Computed values

crystal	symmetry	system	lab value	theory	remark	result
NbPtYZn	Pm	-1% equibiaxial strain in (001)	-	CHGNet 0.3.0 (machine-learned potential)	doubtful: it relaxed to a cell whose proportions differ from the given one's by over 8%	volume 19.6 Å³/atom
InGaAs2	P3m1	-1.5% biaxial strain in the (0001) plane	-	GGA-PBEsol	without LO-TO splitting	highest zone-center phonon 252 cm-1
HgS4Se2Zn5	Cm	+0.5% equibiaxial strain in (001)	-	PBE+D3	-	hole mass (harmonic mean over directions) 0.403 m_e
CaEu2Zn8	Immm	-	-	PBE+U	-	formation energy -0.25 eV/atom
Ge2NiPd	Pmn21	+1.5% equibiaxial strain in (001)	-	r²SCAN	-	density of states within about 0.2 eV of the Fermi level 0.293 states/eV per atom; energy relative to the unstrained cell 3.839 meV/atom; mean in-plane stress, positive in tension 2.783 GPa
rutile tin(IV) oxide	P42/mnm	-	band gap 3.5 eV (approximate)	PBE0@PBE	-	calculated smallest direct gap 3.403 eV
C4Ta2TiV	P2/m	-	-	GGA-PBEsol	-	density of states within about 0.2 eV of the Fermi level 0.394 states/eV per atom
Ga3InS2Se2	P3m1	-	-	PBE+D3(BJ)	-	elastic constant C13 11.03 GPa; elastic constant C33 39.33 GPa; elastic constant C44 9.42 GPa; Poisson's ratio (Hill average) 0.256
HfSnO4	Pmn21	at 20 GPa	-	PET-OMat-S (machine-learned potential)	-	volume 11.5 Å³/atom
F8Li2Mg3	R-3m	-	-	LDA+U	-	electron effective mass 0.60 m_e
ordered Hf0.5Zr0.5O2	Pmn21	at 20 GPa	-	TPSS	-	calculated band gap 4.15 eV
t-elemental selenium	-	(0001) plane strained biaxially by +3%, remaining dimensions unchanged	unstrained Se (chain-structured selenium, P3121): highest zone-centre phonon 236 cm⁻¹ (powder, Raman spectroscopy)	rVV10	without LO-TO splitting	highest zone-center phonon 199 cm-1
CaZn2AsBi	P3m1	-	-	GGA-PBEsol	-	calculated band gap 0.00 eV
TlGaSeTe	P-6m2	-	-	DFT-LDA	-	lowest optical phonon at the zone centre (negative if imaginary) 17.60 cm⁻¹
Sr2NbTiO6	P4/mmm	+3% biaxial strain in the (110) plane, other dimensions held	-	GGA-PBEsol	-	energy relative to the unstrained cell 26.94 meV/atom; mean in-plane stress, positive in tension 11.11 GPa
NiSe2Zn	R-3m	-0.8% equibiaxial strain in (0001)	-	GGA-PBEsol	-	volume 16.3 Å³/atom
CaHf2O6Sr	P4/mmm	-	-	GGA-PBE	without LO-TO splitting	highest zone-center phonon 801 cm-1
IrPdRe6	P-6m2	-	-	DFT-LDA	-	density of states within about 0.2 eV of the Fermi level 0.491 states/eV per atom
In2LiPt	Fm-3m	-	-	r²SCAN	-	formation energy -0.60 eV/atom
HfTi2VO8	P2	+0.8% biaxial strain in the (010) plane	-	GGA-PBEsol	-	longest distance from Ti to its first shell of neighbours 2.118 Å; strain normal to the (010) plane -0.811 %
AgN4Sc2Ti	P-6m2	-1.5% equibiaxial strain in (0001)	-	revPBE	-	density of states within about 0.2 eV of the Fermi level 0.155 states/eV per atom; energy relative to the unstrained cell 4.794 meV/atom; mean in-plane stress, positive in tension -4.346 GPa
ordered In0.5Ga0.5Se	P-3m1	-1.2% equibiaxial strain in (0001)	-	PBE+D3(BJ)	-	volume 26.5 Å³/atom
InGaPAs	P-4m2	-0.75% biaxial strain in the (001) plane	-	DFT-LDA	-	lowest optical phonon at the zone centre (negative if imaginary) 47.57 cm⁻¹
fcc palladium	-	-	C12 177.1 GPa (single crystal, 293 K, ultrasonic)	GGA-PBE	doubtful	elastic constant C12 153.0 GPa